Calculations on a (001)-oriented Ta$_2$TiC$_3$ surface [Immm] (18.8 Å slab) with DFT (PBEsol) (remark: doubtful: it includes the strain energy of another functional's geometry) yield a surface energy σ of 4.11 J m⁻².
Calculations on a neutral silicon vacancy (site 2 of 4) in SnSi$_4$C$_5$ [R3m] (40-site supercell, all Δμ = 0 relative to the elemental phases) with DFT-LDA (remark: doubtful: it includes the strain energy of another functional's geometry) yield a formation energy E$_f$ of 7.43 eV.
Calculations on NiAs-type zirconium monotelluride with DFT (PBEsol) yield a formation energy per atom of -0.94 eV per atom.
Calculations on the (001) surface plane of galena (lead sulphide) (12.0 Å slab) with DFT (PBE) yield an EA of 3.14 eV. In the lab, PbS (Fm-3m) shows an electron affinity of 4.6 eV (300 K).
Calculations on a neutral hafnium vacancy in FeB-type hafnium monosilicide [Pnma] (32 atoms per supercell) with DFT (PBEsol) yield a DOS near E$_F$ (about ±0.4 eV) of 0.357 states/eV per atom.
With PBE+D3(BJ), we obtain for Zr$_2$SnPtS$_8$ [C2/m] an average interlayer distance d of 5.650 Å.
Calculations on an atomically thin sheet of CoNiBr$_4$ [C2/m] (1-layer) with rev-vdW-DF2 (remark: doubtful: the cells may be in different spin or electronic states, so their differences needn't come from the stated change) yield an EA of 5.95 eV.
Calculations on a (10-10)-oriented lithium hexafluorostannate surface [P-31m] (8.7 Å slab) with DFT (PBEsol) yield an EA of 3.29 eV.
With DFT (PBE), we obtain for a (110)-oriented chalcopyrite copper gallium selenide surface (4.0 Å slab) a VBM depth below vacuum of 5.57 eV.
Calculations on IrPtNi2Si4 [Pm] (under -1% of biaxial strain in the (100) plane (on the ordered crystal's own axes)) with SCAN yield a DOS near E$_F$ (about ±0.4 eV) of 0.251 states/eV per atom.
With DFT (PBE), we obtain for an atomically thin sheet of Pb$_4$SO$_3$ (remark: doubtful: the cell and its end members may not have kept one structure) a mixing enthalpy ΔH$_{mix}$ with respect to PbO and PbS in the same 2D structure of 118.8 meV atom⁻¹.
With r2SCAN meta-GGA, we obtain for Mg$_2$SnSiN$_4$ [Pm] an enthalpy of mixing ΔH$_{mix}$ from the P3m1 end members MgSiN$_2$ and MgSnN$_2$ of -5.318 meV atom⁻¹.
With LAK, we obtain for the (010) surface of LiBO2 [P21/c] (6.6 Å film) a theoretical E$_{gap}$ of 5.87 eV. Measurements on bulk LiBO2 (P21/c) find an optical gap of 7.56 eV (vacuum-UV transmission cutoff).
Calculations on a cadmium substitutional on gallium (next to 1 Ga and 3 Te) in Ga$_2$TeSe [P-6m2] (1-in-16 replacement) with PBE+D3(BJ) yield a unit-cell parameter a of 3.938 Å, a cell parameter along the c axis of 16.36 Å, an average of the 4 shortest interatomic distances from the doping site of 2.713 Å and a change in average atomic volume of -0.308 %.
With DFT (PBE), we obtain for a (110)-oriented Fe$_3$Co$_2$Ni surface [P4/mmm] (6.1 Å slab) a vacuum work function of 4.80 eV.
With DFT (PBE), we obtain for beta-brass (CuZn) [Pm-3m] a unit-cell parameter a of 2.968 Å, a volumetric mass density of 8.187 g/cm3, a mean nearest-neighbour (NN) spacing of 2.571 Å and a minimum interatomic distance of 2.571 Å. Experiment gives CuZn (Pm-3m) a = 2.94 Å (β', B2, phase below 450 °C) and a density of 8.32 g/cm³ (zhanghengite, calculated from X-ray cell).
Calculations on a neutral Al-on-In antisite in MgInAlO4 [Imma] (28-atom cell) with r2SCAN meta-GGA yield a mean outward displacement of first-shell atoms from the defect site of -0.189 Å and a largest displacement of a host atom of 0.203 Å.
With DFT (PBE), we obtain for a (010)-oriented InGa$_2$Sb$_3$ surface [Imm2] (20.2 Å slab) a VBM depth below vacuum of 4.46 eV.
Calculations on BaNi$_2$PAs [I4mm] with PET-OMat-S (machine-learned potential) yield a formation energy per atom of -0.71 eV per atom.
Calculations on In$_4$Ga$_2$P$_3$As$_3$ [Cm] with MACE-MPA-0 (machine-learned potential) yield a G$_{VRH}$ of 27.53 GPa, an E$_{Hill}$ of 71.91 GPa, an ω$_{max}$(Γ) of the simulation cell of 328.5 cm⁻¹, a Poisson's ratio (Hill) of 0.306, a Vickers hardness H$_V$ from an empirical formula of 4.157 GPa and a longitudinal wave speed c$_L$ in a polycrystal of 4.498 km s⁻¹.
With LDA+U, we obtain for Pb substituting for Sn in CuSnF6 [P-1] (1 in 4) a total spin magnetic moment of the cell of 4 μ_B and a largest on-site spin moment of 0.816 μ_B.
With r2SCAN meta-GGA, we obtain for C substituting for N (site 1 of 8) in GeSi5N8 [Pm] (6.25% C) a total spin magnetic moment of the cell of 1 μ_B and a largest on-site spin moment of 0.399 μ_B.
With rev-vdW-DF2, we obtain for an atomically thin sheet of PbNiI$_4$ [C2/m] (2-layer stack) a VBM depth below vacuum of 5.83 eV.
With revPBE+D3(BJ), we obtain for a (11-20)-oriented AgAl surface [P-6m2] (4.4 Å slab) (remark: doubtful: it includes the strain energy of another functional's geometry) a surface energy σ of 1.76 J m⁻².
With DFT-LDA, we obtain for a sheet of Cr2ICl2Br3 an electron effective mass of 2.08 mₑ.
Calculations on Zn$_2$GaAl$_3$O$_8$ [R-3m] with MACE-MPA-0+D3(BJ) (machine-learned potential) yield an average volume per atom of 9.8 Å³/atom.
Calculations on a (001)-oriented MoSi2-type CuZr$_2$ surface (22.1 Å slab) with r2SCAN meta-GGA yield a surface energy σ of 2.29 J m⁻².
With DFT (PBE), we obtain for a chlorine substitutional on sulfur (next to 3 Nb) in NbMoS$_4$ [P-6m2] (1-in-16 replacement) (remark: doubtful: it includes the strain energy of another functional's geometry) a substitution energy of -0.84 eV.
Calculations on a (10-10)-oriented Pt$_2$Al$_3$ surface [P-3m1] (11.0 Å slab) with DFT (PBE) yield a mean nearest-neighbour (NN) spacing of 2.499 Å, a geometric slab thickness excluding atomic radii of 9.570 Å and a minimum interatomic distance of 2.458 Å.
Calculations on RuFe$_2$Co$_3$ [P4/mmm] with DFT (PBEsol) yield a DOS near E$_F$ (about ±0.4 eV) of 1.177 states/eV per atom, a spin polarisation of the electronic states near the Fermi level of -27.52 % and a largest on-site spin moment of 2.645 μ_B.
With LDA (VWN), we obtain for a zinc substitutional in fcc copper (1-in-27 replacement) (remark: doubtful: the k-mesh, or the interpolation on it, may be too coarse) a DOS near E$_F$ (about ±0.4 eV) of 0.323 states/eV per atom.
With DFT (PBEsol), we obtain for a (11-20)-oriented hexagonal-diamond germanium surface [P6$_3$/mmc] (hydrogen-terminated film, 6.0 Å thick) a VBM depth below vacuum of 4.96 eV.